crystal & space group & system & method & remark & result & measured \\
\hline
aluminum orthoarsenate & P$\bar{4}$2$_{1}$m & - & GGA-PBEsol & doubtful & direction-averaged hole mass m$_{h}$ (harmonic mean) 2.985 m₀ & - \\
SrAgSH & P4/nmm & - & GGA-PBEsol & doubtful & direction-averaged hole mass m$_{h}$ (harmonic mean) 0.934 m₀ & - \\
zinc blende GeSi & F$\bar{4}$3m & +0.75% (001) biaxial strain & GGA-PBEsol & - & direction-averaged hole mass m$_{h}$ (harmonic mean) 0.134 m₀; energy relative to the unstrained structure 1.103 meV/atom; average in-plane stress (σ$_{xx}$ + σ$_{yy}$)/2 (tensile > 0) 1.091 GPa & - \\
GeO$_{4}$Si & C222$_{1}$ & - & PW91 & doubtful & direction-averaged hole mass m$_{h}$ (harmonic mean) 5.226 m₀ & - \\
Zn2SSe & P3m1 & -3% biaxial strain in the (0001) plane & GGA-PBE & - & direction-averaged hole mass m$_{h}$ (harmonic mean) 0.324 m₀; energy relative to the unstrained structure 17.43 meV/atom; average in-plane stress (σ$_{xx}$ + σ$_{yy}$)/2 (tensile > 0) -4.258 GPa & - \\
Ag$_{5}$FI$_{4}$ & I4/mmm & - & GFN1-xTB (tight binding) & doubtful & direction-averaged hole mass m$_{h}$ (harmonic mean) 0.706 m₀ & - \\
BaCa$_{2}$S$_{3}$ & P$\bar{3}$m1 & - & RPBE & - & direction-averaged hole mass m$_{h}$ (harmonic mean) 0.488 m₀ & - \\
CrInO$_{3}$ & Pna2$_{1}$ & +2.4% (100) biaxial strain & GGA-PBE & - & direction-averaged hole mass m$_{h}$ (harmonic mean) 2.564 m₀; largest on-site spin moment 2.828 μB; energy relative to the unstrained structure 10.86 meV/atom; average in-plane stress (σ$_{xx}$ + σ$_{yy}$)/2 (tensile > 0) 6.801 GPa & unstrained CrInO3 (Pnma): ordered moment = 2.5 μB (for Cr, 1.5 K, neutron powder diffraction) \\
GaAl3P3As & R3m & +2.4% uniaxial strain along [0001] & r2SCAN+D3(BJ) & - & direction-averaged hole mass m$_{h}$ (harmonic mean) 0.325 m₀ & - \\
Nb$_{2}$S$_{5}$ & Pbam & - & r²SCAN & doubtful & direction-averaged hole mass m$_{h}$ (harmonic mean) 0.626 m₀ & - \\
InAlP2 & R3m & +2% biaxial strain in the (0001) plane, other dimensions held & r²SCAN & - & direction-averaged hole mass m$_{h}$ (harmonic mean) 0.320 m₀ & - \\
Ge$_{2}$O$_{10}$Zr$_{3}$ & R$\bar{3}$m & pressure: 2 GPa & GGA-PBEsol & - & direction-averaged hole mass m$_{h}$ (harmonic mean) 1.031 m₀ & - \\
IInMgSe$_{2}$ & P2/m & - & PBE+D3(BJ) & doubtful & direction-averaged hole mass m$_{h}$ (harmonic mean) 0.628 m₀ & - \\
S$_{3}$SeW$_{2}$ & - & atomically thin sheet, in-plane ε$_{xx}$ = ε$_{yy}$ = -1% & GFN1-xTB (tight binding) & - & direction-averaged hole mass m$_{h}$ (harmonic mean) 0.728 m₀; energy relative to the unstrained structure 2.578 meV/atom; mean normal membrane stress (tension positive) -1.404 N/m & - \\
Al$_{3}$GaN$_{4}$ & P$\bar{4}$m2 & -3.6% (110) biaxial strain & GGA-PBEsol & doubtful & direction-averaged hole mass m$_{h}$ (harmonic mean) 1.021 m₀ & - \\
ScAl5N6 & C2/m & - & GGA-PBEsol & - & direction-averaged hole mass m$_{h}$ (harmonic mean) 0.548 m₀; Hill shear modulus 194.3 GPa; E$_{Hill}$ 462.8 GPa; Poisson's ratio (Hill) 0.191; longitudinal wave speed c$_{L}$ in a polycrystal 11.08 km/s & - \\
BrCuI$_{3}$Sc & Cm & - & LDA & doubtful: the gap is so narrow that the bands may be inverted & direction-averaged hole mass m$_{h}$ (harmonic mean) 0.667 m₀ & - \\
olivine-type Mg$_{2}$S$_{4}$Sn & - & +2.4% [010] uniaxial strain & GGA-PBE & - & direction-averaged hole mass m$_{h}$ (harmonic mean) 0.742 m₀; energy relative to the unstrained structure 2.348 meV/atom; axial stress under uniaxial loading (tensile positive) 1.425 GPa & - \\
Br$_{4}$F$_{2}$Mg$_{3}$ & I4/mmm & - & GGA-PBEsol & - & direction-averaged hole mass m$_{h}$ (harmonic mean) 1.340 m₀ & - \\
CrOCl & P2/c & - & LDA & - & direction-averaged hole mass m$_{h}$ (harmonic mean) 2.046 m₀; largest on-site spin moment 2.858 μB & - \\
Pb6SSe5 & Cm & - & GGA-PBE & - & direction-averaged hole mass m$_{h}$ (harmonic mean) 0.266 m₀ & - \\
Ga6AlP3As4 & R3m & - & GGA-PBEsol & - & direction-averaged hole mass m$_{h}$ (harmonic mean) 0.165 m₀ & - \\
O$_{8}$SiZr$_{3}$ & P2/m & pressure: 10 GPa & GGA-PBEsol & - & direction-averaged hole mass m$_{h}$ (harmonic mean) 2.243 m₀ & - \\
tetragonal LaOCl & P4/nmm & - & r²SCAN & doubtful & direction-averaged hole mass m$_{h}$ (harmonic mean) 1.676 m₀ & - \\
CdMnSe$_{2}$ & Cm & (010) plane strained biaxially by +1.6%, remaining dimensions unchanged & LDA & doubtful & direction-averaged hole mass m$_{h}$ (harmonic mean) 1.000 m₀ & - \\
Cd$_{2}$MgS$_{3}$ & Imm2 & fixed MgCd$_{2}$Se$_{3}$ cell & SCAN & - & direction-averaged hole mass m$_{h}$ (harmonic mean) 0.536 m₀ & - \\
lead(II) titanate & Amm2 & fixed PbZrO$_{3}$ cell & r²SCAN & - & direction-averaged hole mass m$_{h}$ (harmonic mean) 0.710 m₀ & - \\
O$_{6}$Si$_{2}$Sn & C222 & pressure: 4 GPa & GGA-PBEsol & doubtful & direction-averaged hole mass m$_{h}$ (harmonic mean) 1.764 m₀ & - \\
α-lithium metagallate & - & +1.2% [11$\bar{2}$0] uniaxial strain & r²SCAN & doubtful & direction-averaged hole mass m$_{h}$ (harmonic mean) 1.612 m₀ & - \\
AlGaN$_{2}$ & P3m1 & +1% [1$\bar{1}$00] uniaxial strain & GLLB-SC & - & direction-averaged hole mass m$_{h}$ (harmonic mean) 0.576 m₀ & - \\
CsNaO$_{4}$Se & P$\bar{3}$m1 & - & GGA-PBEsol & doubtful & direction-averaged hole mass m$_{h}$ (harmonic mean) 4.403 m₀ & - \\
Cd$_{4}$S$_{3}$Se$_{3}$Zn$_{2}$ & P3m1 & +3% [11$\bar{2}$0]/[0001] shear strain & GGA-PBEsol & - & direction-averaged hole mass m$_{h}$ (harmonic mean) 0.272 m₀; energy relative to the unstrained structure 1.132 meV/atom; shear stress τ 0.493 GPa & - \\